DFT results

[PBE] NiAs-type CrTe (P6₃/mmc, hexagonal): density = 6.42 g/cm³, energy above competing phases = 153 meV/atom, cohesive energy = 3.28 eV/atom, states at Fermi level = 0.46 per eV per atom
[r2SCAN] WMnFe (Imma, orthorhombic): energy of formation = 0.16 eV per atom
[r2SCAN] RbKPd₂F₆ (Fm-3m, cubic): largest atomic moment = 1.21 μB, magnetisation = 0.00 T, lead of parallel spins over the best other order = -380 meV per magnetic atom
[r2SCAN] Zn₂Ga (P-3m1, trigonal): bulk modulus = 77 GPa
[r2SCAN+U+rVV10] V2O3F (Pca21): largest atomic moment = 1.41 μB, magnetisation = 0.54 T, lead of parallel spins over the best other order = 9 meV per magnetic atom
[r2SCAN+rVV10] MoBr₂Cl (Pmmn, orthorhombic): energy of formation = -0.93 eV per atom
[r2SCAN] B2 GdCu: density = 8.63 g/cm³, cohesive energy = 4.12 eV/atom, states at Fermi level = 0.51 per eV per atom
[r2SCAN+rVV10] MgTi₂S₄ (R3m, rhombohedral): volume = 19.5 Å³ per atom
[r2SCAN] Mn₃CSb (R-3m, rhombohedral): energy of formation = -0.09 eV per atom
[PBE] Cs₂SrMgBi₂ (Pccm, orthorhombic): density = 4.85 g/cm³, energy above competing phases = 16 meV/atom, cohesive energy = 2.19 eV/atom
[r2SCAN] Tl₂SnS₃ (Pnma, orthorhombic): energy of formation = -0.48 eV per atom
[r2SCAN+rVV10] LiAsSe₂ (Cc, monoclinic): volume = 21.9 Å³ per atom [experiment: volume = 21.74 Å³/atom (100 K, diffraction)]